Calculated properties

- hexagonal ordered CuIn0.5Ga0.5O2 in No. 187, +1.5% uniaxial deformation along [0001]: PBE atomic volume 13 Å³/atom
- monoclinic ordered Zr0.25Ti0.75Si in No. 6, at a pressure of 2 GPa: r2SCAN atomic volume 15 Å³/atom
- monoclinic NiAg11Sn3Sb in No. 6, -1% equibiaxial strain in (100): r2SCAN atomic volume 18 Å³/atom
- tetragonal ordered Zr0.5Ti0.5Se2 in No. 115: PET-OMAD-S (machine-learned potential) atomic volume 22 Å³/atom [experiment: Zr0.5Ti0.5Se2 (P2/m): volume = 23.13 Å³/atom (diffraction)]
- trigonal Re2Cr in No. 164, -2.4% equibiaxial strain in (10-10): PBEsol atomic volume 13 Å³/atom
- tetragonal CoAl4 in No. 87, +1.6% uniaxial deformation along [001]: EAM (force field) atomic volume 16 Å³/atom
- orthorhombic SrPtZn in No. 46, -0.8% equibiaxial strain in (001): PBE atomic volume 23 Å³/atom
- hexagonal Ga2AlP3 in No. 186: PBEsol atomic volume 20 Å³/atom
- rhombohedral InF3 in No. 167, initial space group R32: vdW-DF-C09 atomic volume 14 Å³/atom [experiment: volume = 15.19 Å³/atom (diffraction)]
- monoclinic ordered Cd0.875Hg0.125S in No. 8, +2% equibiaxial strain in (010): CHGNet 0.3.0+D3(BJ) (machine-learned potential) atomic volume 26 Å³/atom
- trigonal GeSi5C6 in No. 156: PBE atomic volume 11 Å³/atom
- monoclinic CrMo3O12 in No. 6: LDA+U atomic volume 12 Å³/atom
- trigonal Sb2O3 in No. 164: PBE atomic volume 15 Å³/atom [experiment: Sb2O3 (Fd-3m): volume = 17.10 Å³/atom (diffraction)]
- NbZr2O6 in I4/mmm, +1.2% biaxial strain in the (110) plane: PBE atomic volume 11 Å³/atom
- CSiO4 in F-43m: PBE atomic volume 14 Å³/atom
- cubic Ni in No. 227: EAM (force field) atomic volume 12 Å³/atom [experiment: Ni (Fm-3m): volume = 10.94 Å³/atom (diffraction)]